| Crystal | Symmetry | System | Theory | Remark | Result | lab value |
|---|---|---|---|---|---|---|
| Mn6AlBSb | P-6, hexagonal | - | DFT-PBEsol | - | DOS near E_F (about ±0.2 eV) 0.983 states/eV per atom; DOS spin polarization near E_F 31.65 %; largest atomic spin magnetic moment 2.458 Bohr magnetons | - |
| TaV2NbSi4 | Pmmm, orthorhombic | - | DFT-PBE | - | DOS near E_F (about ±0.2 eV) 0.633 states/eV per atom | - |
| α′-Ag3In | - | - | DFT-PBE | - | DOS near E_F (about ±0.2 eV) 0.308 states/eV per atom; isotropic shear modulus μ (Hill approximation) 20.97 GPa; isotropic Young's modulus in the Voigt–Reuss–Hill (VRH) scheme 57.82 GPa; relative energy vs. the P-6m2 polymorph -69.56 meV atom⁻¹; ν_H 0.378; polycrystalline longitudinal sound velocity 3.344 km/s | Ag3In (alloy, P63/mmc): Young's modulus = 82.3 GPa (303 K, nanoindentation) |
| FeCSe3 | R-3c, rhombohedral | - | DFT-PBEsol | - | DOS near E_F (about ±0.2 eV) 0.485 states/eV per atom; DOS spin polarization near E_F 6.73 %; largest atomic spin magnetic moment 1.381 Bohr magnetons | - |
| Ta2VN3 | P-6, hexagonal | - | SCAN | doubtful | DOS near E_F (about ±0.2 eV) 0.159 states/eV per atom | - |
| Cu2MnGaTe4 | I-4, tetragonal | (001) in-plane biaxial strain of +1.6% | DFT (r2SCAN) | - | DOS near E_F (about ±0.2 eV) 0.304 states/eV per atom; DOS spin polarization near E_F 93.83 %; largest atomic spin magnetic moment 4.077 Bohr magnetons | - |
| AuGaH4 | Cmmm, orthorhombic | - | optB88-vdW | - | DOS near E_F (about ±0.2 eV) 0.006 states/eV per atom | - |
| InGaNAs | P3m1, trigonal | - | DFT-PBE | - | DOS near E_F (about ±0.2 eV) 0.105 states/eV per atom | - |
| NbSn2SSe5 | - | sheet | DFT-PBE | - | DOS near E_F (about ±0.2 eV) 0.221 states/eV per atom | - |
| HfRhGe | P-62m, hexagonal | (0001) in-plane biaxial strain of -3%, no out-of-plane cell relaxation | SCAN | - | DOS near E_F (about ±0.2 eV) 0.500 states/eV per atom | - |
| LaRu3Si2 | P6/mmm | +4.5% biaxial strain in the (0001) plane, other dimensions held | DFT-PBEsol | - | DOS near E_F (about ±0.2 eV) 0.918 states/eV per atom; E(ε) − E(0) 69.80 meV atom⁻¹; mean in-plane stress (negative in compression) 13.56 GPa | - |
| TiVP2 | Imm2 | - | DFT (LDA) | doubtful: the smearing may have much effect on the result | DOS near E_F (about ±0.2 eV) 0.965 states/eV per atom; average band velocity magnitude at E_F 1.756 10⁵ m/s; largest atomic spin magnetic moment 0.000 Bohr magnetons | - |
| Y2Au2MgSn | P3m1, trigonal | - | DFT-PBE | - | DOS near E_F (about ±0.2 eV) 0.779 states/eV per atom | - |
| CeNi4Pb | Cmmm, orthorhombic | - | optB86b-vdW | doubtful | DOS near E_F (about ±0.2 eV) 1.661 states/eV per atom | - |
| PtAl4 | I4/m, tetragonal | - | DFT (r2SCAN) | - | DOS near E_F (about ±0.2 eV) 0.363 states/eV per atom | - |
| PbC3 | P-4m2 | on the lattice of GeC3 | DFT-PBE | - | DOS near E_F (about ±0.2 eV) 0.037 states/eV per atom; C11 621.6 GPa; C12 309.2 GPa; C13 419.1 GPa; C33 707.7 GPa; C44 -43.83 GPa | - |